When GaAl3BAs5 (space group R3m) (-1.5% biaxial strain in the (0001) plane) is calculated with PET-OMat-S (machine-learned potential), the strain energy per atom is 4.861 meV atom⁻¹ and the average in-plane stress (σ_xx + σ_yy)/2 (tensile > 0) is -2.427 GPa.

We ran PET-OMAD-S (machine-learned potential) on W₄SiC₂P (space group #187) and found that its volume per atom is 12.6 Å³/atom.

We ran r2SCAN on InNb₄C₂S (space group #187) and found that its mean density of states in a window of roughly ±0.2 eV centred on E_F is 0.381 states/eV per atom.

When CsRb2Cl3 (space group P-3m1) is calculated with r2SCAN, the formation energy per atom is -2.22 eV per atom.

We ran HSE06 on BaSrBr₂ (space group #166) and found that its lowest zone-centre optic mode frequency (negative when imaginary) is 28.47 cm^-1.

We ran PBEsol on NbLi₂PO₆ (space group #148) and found that its calculated energy band gap is 3.24 eV.

When γ′-Co₃Ta is calculated with EAM (force field), the highest phonon frequency at q = 0 for the cell used in the calculation is 285.2 cm^-1.

When Al4NAs3 (space group Amm2) is calculated with r2SCAN (remark: doubtful: the average over energy may be far from the value at the Fermi level itself, and can even change the other way), the mean density of states in a window of roughly ±0.2 eV centred on E_F is 0.076 states/eV per atom.

When HgMnCl₂ (space group #12) (+2.4% biaxial strain in the (010) plane, other dimensions held) is calculated with SevenNet-0 (machine-learned potential) (remark: doubtful: it relaxed to a cell whose proportions differ from the given one's by over 8%), the highest phonon frequency at q = 0 for the cell used in the calculation is 233.3 cm^-1, the strain energy per atom is 2.223 meV atom⁻¹ and the average in-plane stress (σ_xx + σ_yy)/2 (tensile > 0) is 0.421 GPa.

When β-zirconium(IV) molybdate (-0.8% uniaxial strain along [010]) is calculated with r2SCAN, the a is 11.53 angstrom, the unit-cell parameter b is 7.856 angstrom, the lattice parameter c is 7.482 angstrom, the density is 4.766 g cm⁻³, the average nearest-neighbor distance is 1.827 angstrom and the shortest Mo–neighbor distance in the first coordination shell is 1.682 angstrom. In experiments on ZrMo2O8 (C2/c), a = 11.433, b = 7.935, c = 7.46 Å (single crystal, single-crystal diffraction, on the paper's own axes). In experiments on unstrained ZrMo2O8 (monoclinic, C2/c), the density is 4.771 g/cm³ (powder, X-ray density, X-ray diffraction).

We ran optB86b-vdW on Na2YAsO4 (space group P2/m) and found that its volume per atom is 13.0 Å³/atom.

We ran MS1 on Cd₃Mg₂S₅ (space group #160) (+1.5% biaxial strain in the (0001) plane) and found that its calculated direct gap E_g,dir is 2.156 eV.

When Zn₂Al₄Ca₃ (space group #189) (on the lattice of Ca3Al4Sn2) is calculated with r2SCAN, the ab-plane electron-phonon resistivity at 300 K is 40.78 μΩ cm, the phonon-limited electrical resistivity ρ_c at 300 K is 17.74 μΩ cm, the e-ph coupling constant is 0.433 and the average distance an electron travels between collisions at 300 K is 6.677 nm.

We ran mBEEF on InZnZrHf (space group #99) (on the lattice of HfTiZnIn) and found that its mean density of states in a window of roughly ±0.2 eV centred on E_F is 0.776 states/eV per atom and its mean Fermi speed is 3.192 10⁵ m/s.

When Al₂CuMo (space group #123) is calculated with r2SCAN+SOC, the net magnetization is 0.16 Bohr magnetons per atom.

We ran PET-OMAD-S (machine-learned potential) on MoV₄ (space group #166) and found that its Hill shear modulus is 27.11 GPa, its Young's modulus (Voigt–Reuss–Hill average) is 77.45 GPa, its stiffness matrix element C11 is 214.3 GPa, its stiffness matrix element C12 is 159.2 GPa, its stiffness matrix element C13 is 167.5 GPa and its stiffness matrix element C33 is 208.1 GPa.

We ran LDA on Y₃InSc₂N₆ (space group #164) and found that its calculated energy band gap is 0.42 eV.

We ran LDA on AuMg₂N (space group #166) and found that its mean density of states in a window of roughly ±0.2 eV centred on E_F is 0.180 states/eV per atom and its mean Fermi speed is 5.601 10⁵ m/s.

When BiAgMg (space group #129) is calculated with PBEsol (remark: without LO-TO splitting), the highest optical phonon frequency at Γ is 186 cm^-1.

When cobaltite (cobalt arsenide sulfide) is calculated with r2SCAN+rVV10, the volume per atom is 14.2 Å³/atom. As measured, it has a volume of 14.49 Å³/atom (diffraction).

When HgNa₂SiS₃Se (space group #8) is calculated with r2SCAN, the lowest zone-centre optic mode frequency (negative when imaginary) is 48.05 cm^-1.

We ran optPBE-vdW on Sc2SiGeSe6 (space group R3) and found that its volume per atom is 25.8 Å³/atom.

We ran SevenNet-l3i5 (machine-learned potential) on AuRb₂Cl (space group #166) and found that its formation energy per atom is -1.12 eV per atom.

When PtClBr₃ (space group #9) is calculated with PBEsol, the direction-averaged hole mass m_h (harmonic mean) is 1.651 m₀.

When Zr₃Si (space group #223) is calculated with PBEsol, the volume per atom is 19.4 Å³/atom.

When Ga2Al (space group C2/m) is calculated with HSE06, the calculated energy band gap is 0.00 eV.

We ran HSE06 on VP (space group I41md) (on the lattice of WP) and found that its mean density of states in a window of roughly ±0.2 eV centred on E_F is 0.210 states/eV per atom and its mean Fermi speed is 2.734 10⁵ m/s.

When LaHBr₂ (space group #194) is calculated with rVV10, the volume per atom is 25.6 Å³/atom.

When MgZn5Se4Te2 (space group P31m) is calculated with SevenNet-l3i5 (machine-learned potential), the Hill shear modulus is 17.96 GPa, the Young's modulus (Voigt–Reuss–Hill average) is 48.07 GPa, the stiffness matrix element C11 is 73.71 GPa, the stiffness matrix element C12 is 40.58 GPa, the stiffness matrix element C13 is 30.99 GPa and the stiffness matrix element C33 is 94.60 GPa.

We ran PET-OMAD-S (machine-learned potential) on SnZrO₄ (space group #65) (at 4 GPa) (remark: without LO-TO splitting) and found that its highest optical phonon frequency at Γ is 759 cm^-1.

When half-Heusler FeTaSb (+2.4% biaxial strain in the (111) plane) is calculated with PBEsol (remark: without LO-TO splitting), the highest optical phonon frequency at Γ is 281 cm^-1.

We ran r2SCAN on ScSbSe (space group #129) and found that its a is 3.856 angstrom, its lattice parameter c is 9.827 angstrom, its density is 5.584 g cm⁻³, its average nearest-neighbor distance is 2.803 angstrom and its average distance between Sb and its 5 nearest neighbours is 2.975 angstrom.